DFT results

α-GeTe was studied in hybrid DFT (HSE06), where its theoretical direct gap E_g,dir equals 1.170 eV. perovskite CsCdF3 (-1.6% biaxial strain parallel to (001)) was studied in DFT-PBEsol, where its theoretical band-gap energy equals 3.12 eV. Within r2SCAN+rVV10, InGaAl2O6 (Cm) (+1% biaxial strain in the (001) plane) (remark: doubtful) is found to have a harmonic mean of the directional hole effective masses of 5.542 m0. Within PW91, Sb2FeAlO6 (C2/m) is found to have a density of electronic states g(E) within roughly 0.2 eV on either side of the Fermi level of 0.297 states/eV per atom and a spin polarization around the Fermi energy of -62.46 %. Within PET-OMAD-S (machine-learned potential), Sn3Sb4 (P6_3/m) is found to have an atomic volume of 36.1 A^3/atom. Bi2MnNiO6 (P2_1/c) was studied in PBE+U, where its lattice constant a equals 5.413 angstrom, its unit-cell edge length b equals 5.695 angstrom, its c lattice constant equals 9.446 angstrom and its lattice angle β of the conventional cell equals 124.8 deg. Cu2ZnSnS4 (I-42m) (+2.4% biaxial (100) strain at constant perpendicular cell length) was studied in DFT-PBE, where its E(ε) − E(0) equals 10.07 meV atom⁻¹. Within HSE06@PBE, BaCaHfZrO6 (F-43m) is found to have a theoretical band-gap energy of 5.28 eV. reidite (ZrSiO4) (I4_1/a) (+1% biaxial strain parallel to (100)) was studied in DFT-PBEsol, where its static dielectric constant κ equals 15.9. As measured, unstrained ZrSiO4 (zircon, I41/amd) has a static permittivity of 12 (ceramic, approximate value). Within DFT-PBEsol, In3GaAs4 (P-43m) (on the lattice of In3GaP4) (remark: without LO-TO splitting) is found to have a maximum zone-center phonon frequency (no LO-TO splitting) of 274 cm⁻¹. Ge3Si3N8 (C2) was studied in PBEsol+D3(BJ), where its theoretical band-gap energy equals 2.82 eV. Within HSE06@PBE, NaSbTe2 (R-3m) ([0001] axis strained uniaxially by +1.2%) is found to have a theoretical direct gap E_g,dir of 1.536 eV. Measurements on unstrained NaSbTe2 (alloy, Fm-3m) find a band gap of 0.47 eV. Within GLLB-SC, WMoSe4 (P-6m2) (+2.4% biaxial strain parallel to (0001)) is found to have a harmonic mean of the directional hole effective masses of 0.794 m0. Within DFT-PBEsol, ZnGeSi2O7 (C2) (on the lattice of ZnSnSi2O7) (remark: without LO-TO splitting) is found to have a maximum zone-center phonon frequency (no LO-TO splitting) of 1026 cm⁻¹. Ta2MoHg (Fm-3m) (P = 4 GPa) was studied in PET-OMat-S (machine-learned potential), where its lowest ω_opt(Γ) (< 0 if imaginary) equals 108.9 cm⁻¹. Within revPBE, Zn2ScAl3O8 (Cm) is found to have a theoretical band-gap energy of 3.02 eV. In2GaAlS6 (Cm) (+3% biaxial strain parallel to (010)) was studied in HSE06@PBE, where its theoretical direct gap E_g,dir equals 2.371 eV. TiTaN (Cmmm) (in the unit cell of TiMoN) was studied in DFT (r2SCAN), where its density of electronic states g(E) within roughly 0.2 eV on either side of the Fermi level equals 0.491 states/eV per atom. SiTeO4 (Cmmm) was studied in DFT-PBE (remark: doubtful), where its mean high-frequency relative permittivity equals 7.456 and its n_∞ (orientational average) equals 2.731. Within DFT (LDA), ScCu2InO4 (P-3m1) (-3% biaxial strain parallel to (0001)) is found to have an electron effective mass of 0.46 m0. Within DFT-PBEsol, zincblende SnS is found to have a density ρ of 3.802 g cm⁻³, an avg. NN distance r_NN of 2.776 angstrom, a lattice constant a of 6.410 angstrom and a minimum Sn–neighbor distance d_min of 2.776 angstrom. In experiments on SnS (herzenbergite, Pnma), the density is 5.22 g/cm³. Within GW (G0W0 from PBE), KLi2BN2 (I4/mmm) is found to have a theoretical band-gap energy of 5.33 eV. YAlO3 (R32) (at 8 GPa) was studied in MACE-MPA-0 (machine-learned potential), where its atomic volume equals 11.2 A^3/atom. Experiment gives YAlO3 (P63/mmc) at ambient pressure a volume of 12.34 Å³/atom (diffraction). Within DFT (LDA), Li3PS2Se2 (P2_1) is found to have a formation energy of -0.87 eV per atom. Within DFT-PBE, beta-Ta (P4_2/mnm) (-0.5% biaxial strain parallel to (001)) is found to have a density of electronic states g(E) within roughly 0.4 eV on either side of the Fermi level of 0.885 states/eV per atom, an E(ε) − E(0) of 0.887 meV atom⁻¹ and an avg. in-plane stress (+ = tension) of -1.435 GPa. Co3PdSi4 (R3) ([0001] axis strained uniaxially by +1.5%) was studied in DFT-PBE, where its ⟨ε_⊥⟩ equals -0.465 %. Within DFT (LDA), α-GeSe (remark: doubtful: it includes the strain energy of another functional's geometry) is found to have a formation energy of -0.20 eV per atom. Measurements on it find a formation enthalpy of -50.3 kJ/mol (298.15 K, fluorine combustion calorimetry). BaLaCo2O6 (P4/mmm) (FM spin arrangement) was studied in DFT-PBE (remark: doubtful), where its net spin moment equals 0.44 μ_B/atom. Experimentally, Ba0.5La0.5CoO3 (P4/mmm) has a saturation moment per atom of 0.4 μB (5 K, SQUID magnetometry). Within PET-OMAD-S (machine-learned potential), Sn2CSi (R3m) (-1% biaxial strain parallel to (0001)) is found to have an E(ε) − E(0) of 1.859 meV atom⁻¹ and an avg. in-plane stress (+ = tension) of -1.444 GPa. Ga3AlO6 (Cm) (-2.25% biaxial (010) strain at constant perpendicular cell length) was studied in HSE06@PBE, where its theoretical band-gap energy equals 4.94 eV. When Al0.5Ga1.5O3 (alloy, monoclinic beta, C2/m) is measured, the band gap is 5.15 eV (film, XPS energy loss onset). Within HSE06@PBE, MoSSe (Cm) (at 2 GPa) is found to have a theoretical direct gap E_g,dir of 1.580 eV. Within DFT (r2SCAN), a two-dimensional crystal of PbHgSe2 (in-plane ε_xx = ε_yy = +0.75%) (remark: without LO-TO splitting) is found to have a maximum zone-center phonon frequency (no LO-TO splitting) of 160 cm⁻¹.